At the WC level, HfTi$_{3}$Si$_{4}$ (space group No. 6) (remark: doubtful: it includes the strain energy of another functional's geometry) shows an E$_{f}$ of -0.8 eV atom⁻¹.
According to r2SCAN, K6Si2O7 (space group P21/c) (+4.5% biaxial strain in the (100) plane) has a distance from oxygen to the furthest atom in its first coordination sphere of 1.697 Å and a relative change in the (100) interplanar spacing of -3.522 %.
According to PBEsol, cubic perovskite lead hafnate has an E$_{f}$ of -2.6 eV atom⁻¹.
According to PBE, lanthanum gallate (LaGaO$_{3}$) (space group No. 140) (P = 9 GPa) has a mean atomic volume of 12 A^3/atom. When LaGaO3 (Pnma) at ambient pressure is measured, the volume is 11.78 Å³/atom (diffraction).
According to PBEsol, AlBSF$_{4}$ (space group No. 216) has a computed band-gap energy of 0.0 eV.
According to PBE, TaMoN$_{2}$ (space group No. 156) has a computed band-gap energy of 0.0 eV.
At the r2SCAN level, P2O2Te (space group I4/mmm) shows an electronic density of states near the Fermi level (within about 0.2 eV) of 0.212 states/eV per atom.
At the PBE+D3(BJ) level, In$_{4}$Se$_{3}$S (space group No. 160) (biaxially strained by -0.8% in the (0001) plane) shows a direction-averaged hole mass m$_{h}$ (harmonic mean) of 0.121 m_e and a direction-averaged in-plane stress σ$_{ip}$ (positive for tension) of -0.606 GPa.
At the PBE+U level, Ni6OF11 (space group Amm2) shows a largest atomic spin magnetic moment of 1.860 μB.
According to PET-MAD-S 1.6 (machine-learned potential), SnSi2O6 (space group C2) (remark: without LO-TO splitting) has a highest Γ-point phonon frequency of 1065 cm⁻¹.
According to PBE, an atomically thin sheet of In$_{4}$Te$_{2}$SeS (uniaxial ε = -1.5% along the shortest lattice translation) has a computed band-gap energy of 0.9 eV.
According to LDA, ScGaAl$_{2}$O$_{6}$ (space group No. 146) has a computed band-gap energy of 4.1 eV.
According to LDA, SiGe (space group No. 8) (+0.8% strain applied along the [010] axis) (remark: doubtful) has an electron band mass of 0.15 m_e.
At the r2SCAN level, ZrBeSi (space group No. 194) (biaxially strained by +1.5% in the (10$\bar{1}$0) plane) shows a lowest optical phonon frequency at Γ (imaginary shown as negative) of 170.7 cm⁻¹.
According to PET-OMat-S (machine-learned potential), Ga6AlAs3Sb4 (space group R3m) (remark: without LO-TO splitting) has a highest Γ-point phonon frequency of 349 cm⁻¹.
According to PBEsol, MgZnO$_{2}$ (space group No. 156) (biaxially strained by +1.6% in the (0001) plane) has an electron band mass of 0.25 m_e.
At the LDA+U level, PbBi2TiO6 (space group R3) shows an electron band mass of 0.83 m_e.
At the PBEsol level, In$_{2}$GeSiO$_{7}$ (space group No. 8) (biaxially strained by +2% in the (001) plane, cell otherwise fixed) (remark: doubtful) shows a total energy per atom referenced to zero strain of 7.883 meV/atom.
According to r2SCAN+D4, antifluorite rubidium selenide has a mean atomic volume of 43 A^3/atom. In the lab, Rb2Se (Fm-3m) shows a volume of 42.97 Å³/atom (diffraction).
At the PW91 level, MoMn (space group No. 65) (+1% strain along the [100] axis, no transverse cell relaxation) shows a net magnetization of 0.7 μ_B/atom.
According to GFN1-xTB (tight binding), 27R-silicon carbide (space group No. 160) (biaxially strained by +3% in the (0001) plane, cell otherwise fixed) has a direction-averaged hole mass m$_{h}$ (harmonic mean) of 0.763 m_e, a total energy per atom referenced to zero strain of 31.03 meV/atom and a direction-averaged in-plane stress σ$_{ip}$ (positive for tension) of 13.76 GPa. When unstrained SiC (phase not stated) is measured, the hole mass is 1 m_e (mean value).
At the WC level, MnCoTe$_{2}$ (space group No. 51) shows an electronic density of states near the Fermi level (within about 0.2 eV) of 0.862 states/eV per atom, a spin polarization P close to the Fermi level of -0.79 % and a largest atomic spin magnetic moment of 2.579 μB.
At the HSE06@PBE level, germanium oxide (GeO$_{2}$) (space group No. 141) shows a computed band-gap energy of 3.7 eV. Experiment gives GeO2 (rutile, P42/mnm) a band gap of 4.6 eV.
At the PBE level, PbSn$_{3}$Ge$_{4}$ (space group No. 38) shows an E$_{f}$ of 0.1 eV atom⁻¹.